Computed values

β-Ge$_{3}$N$_{4}$ / DFT-r2SCAN / static dielectric constant ε$_{0}$: 9 [measured: Ge3N4 (phase not stated): static permittivity = 6.5 (film)]
TiMo$_{3}$ (#123) / DFT (LDA) / cell volume per atom: 15 A^3/atom
Ti$_{2}$WB$_{6}$ (#166) / DFT-r2SCAN / cell volume per atom: 9 A^3/atom
Sn2Ge3 (C2/m) / DFT-HSE06 / DOS within ~0.4 eV of E$_{F}$: 0.025 states/eV per atom
Ir6Zn3AlGa2 (Immm) / DFT-PBEsol / DOS within ~0.4 eV of E$_{F}$: 0.307 states/eV per atom / G$_{VRH}$: 112.5 GPa / Young's modulus E in the Hill approximation: 292.9 GPa / maximum zone-centre vibrational frequency of the computational cell: 322.2 cm^-1 / Ir$_{2}$ZnGa–Ir$_{2}$ZnAl mixing energy (Fm-3m endmembers as reference): -1.803 meV/atom / ν$_{H}$: 0.302
MgSc$_{2}$HfO$_{6}$ (#146) / BLYP (remark: doubtful) / hole conductivity effective mass (directional harmonic mean): 2.727 m_0
RbScGeBr3Cl3 (P1) / DFT (LDA) (remark: doubtful: it relaxed to a cell whose proportions differ from the given one's by over 8%) / m$_{e}$*: 5.85 m_0
MoZnB4 (Immm) / PET-OMat-S (machine-learned potential) / G$_{VRH}$: 121.9 GPa / Young's modulus E in the Hill approximation: 311.7 GPa / ν$_{H}$: 0.278 / longitudinal sound velocity v$_{l}$ (polycrystalline): 7.900 km s⁻¹ / transverse sound velocity v$_{t}$ of the polycrystalline aggregate: 4.378 km s⁻¹ / elastic Debye temperature θ$_{D}$: 700.6 K
BaSrCd$_{2}$Zn$_{2}$ (#164) / DFT-r2SCAN / cell volume per atom: 29 A^3/atom
BeSeO$_{4}$ (#82) / RPA@r²SCAN / formation energy per atom: -1.5 eV/atom [measured: BeSeO4 (phase not stated): formation enthalpy = -890.36 kJ/mol (298.15 K)]
Mg$_{2}$In$_{3}$GaO$_{8}$ (#166) / RPA@r²SCAN / formation energy per atom: -2.2 eV/atom
TiAg (#51), biaxially strained by +2.4% in the (010) plane / DFT-r2SCAN / magnetic moment per atom: 0.7 μB per atom
TaWV$_{2}$S$_{8}$ (#25), biaxially strained by +0.8% in the (010) plane / r²SCAN+D3(BJ) / DOS within ~0.4 eV of E$_{F}$: 0.277 states/eV per atom / spin polarisation in the vicinity of the Fermi level: -29.73 % / largest local spin magnetic moment μ$_{spin}$: 1.277 μ_B / energy relative to the unstrained structure: 1.793 meV/atom / average in-plane stress (tensile positive): 1.992 GPa
Li$_{2}$Mg$_{2}$AsP (#115), SL with (m, n) = (1, 1) / DFT-r2SCAN / m$_{e}$*: 0.30 m_0
stannite Ag2CdGeSe4 (I-42m) / DFT-PBEsol / formation energy per atom: -0.3 eV/atom
HfGeO$_{4}$ (#88) / DFT-r2SCAN / cell volume per atom: 10 A^3/atom [measured: volume = 10.34 Å³/atom (diffraction)]
α-SnS (Pnma), +3% biaxial strain in the (001) plane / DFT (LDA) / cell volume per atom: 24 A^3/atom [measured: unstrained SnS (Pnma): volume = 24.31 Å³/atom (diffraction)]
HfZrS$_{3}$Te (#8) / rVV10 / DOS within ~0.2 eV of E$_{F}$: 0.107 states/eV per atom / G$_{VRH}$: 20.28 GPa / Young's modulus E in the Hill approximation: 50.27 GPa / ν$_{H}$: 0.239
MoAu3 (Pmmn) / DFT-r2SCAN (remark: doubtful) / cell volume per atom: 17 A^3/atom
WCu2Ag (P4/mmm) / DFT-PBEsol / C13: 143.0 GPa / C33: 225.6 GPa / C44: 90.21 GPa / intraband plasma frequency ω$_{p}$ (isotropic average): 6.061 eV / Drude plasma frequency for light polarized in the basal plane: 6.803 eV / free-carrier plasma energy in the c direction: 4.200 eV
Zr$_{2}$VN$_{3}$ (#12) / HISS / DOS within ~0.4 eV of E$_{F}$: 0.142 states/eV per atom / spin polarisation in the vicinity of the Fermi level: -31.89 % / largest local spin magnetic moment μ$_{spin}$: 2.240 μ_B
HgCd$_{2}$S$_{2}$Se (#160), cell parameters taken from HgMg$_{2}$S$_{2}$Se / HISS+SOC / calculated bandgap: 1.4 eV
InAl$_{2}$P$_{2}$Sb (#8) / MN15-L (remark: doubtful) / m$_{e}$*: 0.33 m_0
SrGa2Se2Te2 (Cccm) / DFT-PBEsol (remark: doubtful) / direction-averaged optical dielectric constant: 8.296 / average κ$_{L}$ at room temperature: 1.394 W m-1 K-1 / isotopically pure lattice thermal conductivity κ$_{pure}$ at room temperature, averaged over x, y and z: 1.411 W m-1 K-1 / isotropically averaged refractive index n(λ → ∞): 2.880
TiWCAs (P63mc) / r²SCAN-L / DOS within ~0.2 eV of E$_{F}$: 0.422 states/eV per atom
In$_{2}$Al$_{4}$P$_{3}$Sb$_{3}$ (#156) / DFT-r2SCAN / formation energy per atom: -0.4 eV/atom
HgAl$_{4}$As$_{4}$Se (#160) / DFT-HSE06 / volumetric mass density: 4.759 g/cm^3 / mean nearest-neighbour distance: 2.459 Å / cell length a: 4.059 Å / lattice parameter c: 50.42 Å / mean Al-site bond distance (CN = 4): 2.467 Å
Nb4RuAlN2 (P-6m2) / DFT (LDA) / DOS within ~0.2 eV of E$_{F}$: 0.525 states/eV per atom
IrPtAl$_{2}$ (#67) / DFT-PBEsol / cell volume per atom: 14 A^3/atom
wurtzite MgO / HSE06+BSE / index of refraction at 589 nm (excitons included): 1.778 [measured: MgO (periclase, Fm-3m): refractive index = 1.735 (at 589 nm)]
TaPd$_{2}$Pt (#123) / DFT-r2SCAN (remark: without LO-TO splitting) / ω$_{max}$(Γ): 201 cm^-1
Cu$_{2}$InGaO$_{4}$ (#187) / PBEsol+D3(BJ) (remark: doubtful: it includes the strain energy of another functional's geometry) / formation energy per atom: -1.2 eV/atom